Calculated properties

SiZn2 (Fm-3m) by PET-MAD-S 1.6 (machine-learned potential) => lowest zone-center optical phonon frequency (negative if imaginary) 128.7 cm-1
hexagonal LiO (P6_3/mmc), under biaxial strain of +0.8% in the (10-10) plane by r²SCAN => cell length c 7.641 Å, crystal density 2.379 g cm⁻³, mean nearest-neighbour (NN) spacing 1.785 Å, minimum first-shell coordination distance d_min of Li 1.950 Å, maximum distance from Li to its first-shell neighbors 2.136 Å, (10-10) out-of-plane strain -0.390 % [measured: unstrained LiO (P63/mmc): a = 3.142, c = 7.65 Å (experimental geometry quoted from Föppl), density 2.31 g/cm³]
SrCu2Se2 (I4/mmm) by optPBE-vdW => harmonic mean of the directional hole effective masses 1.173 m_e
Na2N2C2SO (Pm) by r2SCAN+D3(BJ) => formation enthalpy -0.73 eV per atom